DFT results

Task: estimate the PBEsol result for MoRu2Si [P4/mmm, No. 123].
Answer: elastic Debye temperature 536.1 K

Q: What does r2SCAN+SOC give for tetrapalladium sulfide (Pd4S) [P-42_1c, No. 114] (+3.6% axial strain along [100] at fixed cross-section)?
A: The calculated band gap is 0.00 eV.

Q: What does PBEsol give for TiRh2Si [Fmmm, No. 69] (remark: doubtful: it relaxed to a cell whose proportions differ from the given one's by over 8%)?
A: The volume is 13.4 Å³ per atom.

Q: What does optB88-vdW give for MgLuNi2P2 [P-3m1]?
A: The density of states within about 0.2 eV of the Fermi level is 0.415 states/eV per atom.

As measured, PtS (P42/mmc) has a volume of 18.36 Å³/atom (diffraction).
Task: estimate the r²SCAN result for cooperite (platinum(II) sulfide).
Answer: volume 18.7 Å³ per atom

Task: estimate the PBEsol result for Ta2W3Ni [R-3m, No. 166].
Answer: elastic constant C33 424.9 GPa, elastic constant C44 56.64 GPa, Drude plasma energy (mean over directions) 3.708 eV, Drude plasma energy (in the basal plane) 3.895 eV, Drude plasma energy (along c) 3.303 eV and resistivity times mean free path, ρλ (mean over directions) 10.24 10⁻¹⁶ Ω m²

Task: estimate the SCAN result for TiTeH2 [Cm, No. 8].
Answer: density of states within about 0.4 eV of the Fermi level 0.259 states/eV per atom

Task: estimate the LDA result for Hf3VP4 [P3m1, No. 156].
Answer: volume 16.2 Å³ per atom

Task: estimate the LDA result for KAgF6 [R-3m].
Answer: hole mass (harmonic mean over directions) 3.586 m_e, shear modulus (Hill average) 11.51 GPa, Young's modulus (Hill average) 30.84 GPa, elastic constant C11 54.18 GPa and elastic constant C12 27.05 GPa

Q: What does HSE06 give for Rb3Cr3SeS5 [Cm, No. 8]?
A: The calculated band gap is 2.33 eV.

Task: estimate the PBEsol result for NaBiSn2O6 [R3, No. 146].
Answer: mean electron effective mass 1.00 electron masses

Q: What does PBEsol give for LaMgNi2Ga2 [P-3m1, No. 164] (under an applied pressure of 3 GPa) (remark: without LO-TO splitting)?
A: The highest zone-center phonon frequency is 317 cm⁻¹.

In the lab, Ga2PAs (alloy, F-43m) shows a band gap of 2.0 eV (300 K).
Task: estimate the r2SCANh result for Ga2PAs [P3m1].
Answer: calculated band gap 1.79 eV

Q: What does rVV10 give for In2SrF4 [I4/mmm, No. 139] (remark: without LO-TO splitting)?
A: The highest zone-center phonon frequency is 336 cm⁻¹.

Experimentally, NaBiW2O8 (alloy, I41/a) has a highest zone-centre phonon of 910 cm⁻¹ (Raman).
Q: What does PBEsol give for sodium bismuth tungstate (NaBiW2O8) [I-4, No. 82] (remark: without LO-TO splitting)?
A: The highest zone-center phonon frequency is 898 cm⁻¹.

Task: estimate the PET-OMat-S (machine-learned potential) result for Zn2STe [P3m1, No. 156] ((11-20) biaxial strain, ε_∥ = +2.4%, ε_⊥ = 0).
Answer: energy relative to the unstrained cell 10.26 meV/atom and mean in-plane stress, positive in tension 2.626 GPa